RuNiGe2 (P21), (100) surface, 9.5 Å film by GGA-PBEsol => E_vac − E_F 4.50 eV
HfCoNiSi2 (I-4m2), (100) surface, 7.4 Å film by LDA => E_vac − E_F 4.45 eV
TaAs (tantalum arsenide), film, in (100) orientation,, about 9 Å thick, with germanium in place of the outermost arsenic by HSEsol (remark: doubtful: this k-mesh is coarse for a metal) => E_vac − E_F 4.75 eV
Tl3Pb (P63/mmc), (0001) surface, 5.6 Å film by rev-vdW-DF2 => E_vac − E_F 4.14 eV
ordered Zr0.5Ti0.5Si (Pmc2_1, #26), (010) slab, d_slab = 10.3 Å by LDA => E_vac − E_F 4.00 eV
TiSi2 (titanium disilicide), film, in (001) orientation,, about 11 Å thick, with tantalum in place of the outermost titanium by LDA => E_vac − E_F 4.41 eV
AgO (I41/a), (001) surface, 6.9 Å film by GGA-PBEsol => E_vac − E_F 4.57 eV
B20 manganese monogermanide, (001) slab, d_slab = 4.7 Å by rSCAN => E_vac − E_F 4.46 eV
TlMo3Te3 (P6_3/m, #176), (10-10) slab, d_slab = 8.4 Å by LDA => E_vac − E_F 3.80 eV
TaNb2Ru9 (P-3m1), (0001) surface, 13.3 Å film by PW91 => E_vac − E_F 4.41 eV
TiO (titanium monoxide), film, in (10-11) orientation,, ≈7-Å-thick layer by HSE03 (remark: doubtful: this k-mesh is coarse for a metal) => E_vac − E_F 3.41 eV
orthorhombic NiTiSi (Pnma, #62), (001) slab, d_slab = 14.1 Å by GGA-PBE => E_vac − E_F 3.87 eV
WVCN (R3m, #160), (11-20) slab, d_slab = 4.6 Å by GGA-PBE => E_vac − E_F 4.55 eV
CuNi, film, in (101) orientation,, slab thickness ca. 8 Å, Miller indices {111} in the underlying cubic lattice, Ag substitution at the outermost Cu positions by GGA-PBE => E_vac − E_F 4.60 eV
NbVSe4 (P2_1/c, #14), (001) slab, d_slab = 11.5 Å by HSE (remark: doubtful: this k-mesh is coarse for a metal) => E_vac − E_F 5.20 eV
TiSi (titanium monosilicide) (Fm-3m, #225), (110) slab, d_slab = 8.9 Å by GGA-PBE => E_vac − E_F 4.20 eV
C (carbon), B substitutional (B_C) in a sheet, sublattice concentration 1/32 by LDA => E_vac − E_F 5.37 eV
TaNbP2 (Imm2), (100) surface, 10.0 Å film by GGA-PBE => E_vac − E_F 4.62 eV
Zn2BaAs2, film, in (101) orientation,, about 8 Å thick, orientation given in the ordered crystal's axes, with bismuth in place of the outermost arsenic by GGA-PBE => E_vac − E_F 3.55 eV
NiBNBi (P4/nmm, #129), ultrathin sheet, 2L by LDA => E_vac − E_F 3.73 eV
Fe5Co2 (C2/m), (110) surface, 7.7 Å film by GGA-PBEsol => E_vac − E_F 4.60 eV
Al5Ni4Co (P4/mmm, #123), (110) slab, d_slab = 6.0 Å by GGA-PBEsol => E_vac − E_F 4.83 eV
body-centered cubic tantalum, (110) slab, d_slab = 7.0 Å by LDA => E_vac − E_F 5.01 eV [expt.: work function 4.8 eV (bcc, (110) face)]
PdPtGe2 (Pmn2_1, #31), (010) slab, d_slab = 5.7 Å by LDA => E_vac − E_F 5.00 eV
Al4Ni3 (C2/m, #12), (001) slab, d_slab = 9.1 Å by GGA-PBEsol => E_vac − E_F 4.51 eV
VCl3 (vanadium(III) chloride), ultrathin sheet by GGA-PBE => E_vac − E_F 5.75 eV
NbMo (Pm-3m), (110) surface, 13.7 Å film by GGA-PBEsol => E_vac − E_F 4.59 eV
K (potassium), film, in (0001) orientation,, about 8 Å thick, with sodium in place of the outermost potassium by PBE+D3(BJ) => E_vac − E_F 2.50 eV
CdO (cadmium oxide), film, in (110) orientation,, about 8 Å thick, with magnesium in place of the outermost cadmium by GGA-PBEsol (remark: doubtful) => E_vac − E_F 4.43 eV
TaGa2Al (I-4m2), (100) surface, 5.7 Å film by GGA-PBEsol => E_vac − E_F 4.57 eV
Rh, (311) film, about 11 Å thick by GGA-PBEsol => E_vac − E_F 4.97 eV
Na6ZnGe2 (C2/m), (010) surface, 7.8 Å film by GGA-PBEsol => E_vac − E_F 3.09 eV